First-principles data

Compound	Symmetry	Theory	Volume per atom [Å^3/atom]	experimental value
La2Ti4O11	R-3c	DFT (r2SCAN)	11.3	-
BaRhGeH	P4/nmm	DFT (r2SCAN)	20.8	-
alpha-NF₃	-	rev-vdW-DF2	15.0	-
Nb₁₅Si₄N₂₁	P6̄m2	DFT (r2SCAN)	10.8	-
CoGaAs	F-43m	DFT (r2SCAN)	14.7	-
NbOI₂	C2	r²SCAN+D4	27.7	-
Li2Sn2Te3	R-3m	HSE06+D3	26.7	-
TiO	P-62m	DFT-PBEsol	10.1	TiO (Fm-3m): volume 9.89 Å³/atom (diffraction)
CaTb3Sc4Te8	R-3m	DFT (r2SCAN)	27.6	-
Sr4AsN4	C2	r²SCAN+rVV10	20.1	-
iron cobalt boride FeCoB₂	Pmc2₁	DFT (r2SCAN)	7.8	-
cinnabar (HgS)	P3₂21	r²SCAN+rVV10	23.8	volume 23.55 Å³/atom (diffraction)
AgHgZn₂ intermetallic	Cmcm	DFT (r2SCAN)	16.8	-
copper nickel oxide CuNiO₂	I4₁/amd	HSEsol	9.2	-
magnesium hafnium zirconium nitride Mg₂HfZr₃N₆	C2	DFT (r2SCAN)	11.5	-
yttrium bismuth gold oxide YBi₇Au₈O₂₄	Pm	DFT (r2SCAN)	14.6	-
copper oxide Cu₃O₄	P2₁/c	r²SCAN+U	10.1	-
magnesium zinc oxide MgZn₂O₃	Imm2	DFT (r2SCAN)	11.8	-
CuZnAuSiTe₄	I4̄	hybrid DFT (HSE06)	28.1	-
lithium calcium scandium oxide Li₂Ca₆Sc₄O₁₁	Pmmm	DFT (r2SCAN)	12.7	-
lithium cerium phosphide Li₂CeP₂	P3̄m1	r²SCAN+rVV10	19.7	-
aluminum rhodium oxide AlRhO₃	C2/m	DFT (r2SCAN)	10.6	-
MgAl₂ intermetallic	P6₃/mmc	DFT (r2SCAN)	18.3	-
titanium tantalum niobium carbide TiTa₁₀Nb₃C₇	P3	DFT (r2SCAN)	13.8	-
strontium niobium oxide SrNb₂O₄	Pbcm	hybrid DFT (HSE06)	13.2	-
cadmium zinc arsenide CdZnAs₄	P4₁	r²SCAN+rVV10	24.9	-
KAg5Si3O9	P212121	DFT (r2SCAN)	14.4	-
Mg₂Si₅N₈	Cc	DFT (r2SCAN)	11.2	-
TiGe₂O₆	P4₂/mnm	r²SCAN+U	9.7	-
AlGeSi₂Te	R3̄m	r²SCAN+rVV10	24.6	-
zinc cobalt telluride Zn₇CoTe₈	Pmm2	r²SCAN+rVV10	27.8	-
mercury zinc telluride HgZnTe₂	Pna2₁	r²SCAN+rVV10	31.2	-